First-principles data

Formula, Symmetry, Method, Result, experimental value
GeNBr, Pca21, rev-vdW-DF2, volume 21.4 Å³/atom, -
LiGaI3, P21/m, GGA-PBE, volume 36.6 Å³/atom, volume = 34.32 Å³/atom (diffraction)
Cr3F8, No. 65, r2SCAN+U, net magnetic moment 0.00 μB/atom, -
Pr2O3, No. 167, r²SCAN, density 6.39 g/cm³, Pr2O3 (phase not stated): density = 7.07 g/cm³ (293 K)
Rb2Sr2NF3, No. 166, HSE, calculated band gap 1.99 eV, -
Ti3SnB, Pm-3m, GGA-PBE, calculated band gap 0.00 eV, -
Li2Ba, No. 141, r²SCAN, density 2.12 g/cm³; states at Fermi level 0.73 per eV per atom, -
GdScF6, No. 74, GGA-PBE, volume 24.0 Å³/atom, -